{"compound": "LiZn2AlSe4", "space_group": "I-4", "method": "PBEsol", "remark": "without LO-TO splitting", "maximum zone-center phonon frequency (no LO-TO splitting) [cm⁻¹]": 384}
{"compound": "Hf2SnS5Te", "space_group": "P3m1", "method": "HSE12s", "theoretical VBM–CBM gap [eV]": 0.00}
{"compound": "Li2HgGeS3Se", "space_group": "P1", "system": "50% unlike-species pairs, P1 ordering", "method": "HSE06", "formation energy [eV atom⁻¹]": -0.79}
{"compound": "ZnAl2Se4", "space_group": "R-3m", "system": "+2% biaxial strain in the (0001) plane", "method": "MACE-MPA-0+D3(BJ) (machine-learned potential)", "atomic volume [Å³ per atom]": 23.9, "observed": "unstrained ZnAl2Se4 (I-4): volume 23.58 Å³/atom (diffraction)"}
{"compound": "NbAg8", "space_group": "I4/mmm", "method": "r²SCAN-L", "atomic volume [Å³ per atom]": 17.8}
{"compound": "Cu2Cr3TaS8", "space_group": "R-3m", "method": "r²SCAN+rVV10", "remark": "not the ground state", "atomic volume [Å³ per atom]": 17.4}
{"compound": "Nb2Ru3IrCo2", "space_group": "Pmm2", "system": "at 15 gigapascals", "method": "BEEF-vdW", "atomic volume [Å³ per atom]": 13.3}
{"compound": "SnGeSeTe", "space_group": "R3m", "system": "-2% (10-10) biaxial strain", "method": "r2SCAN", "strain energy [meV atom⁻¹]": 4.344, "avg. in-plane stress (+ = tension) [GPa]": -1.240}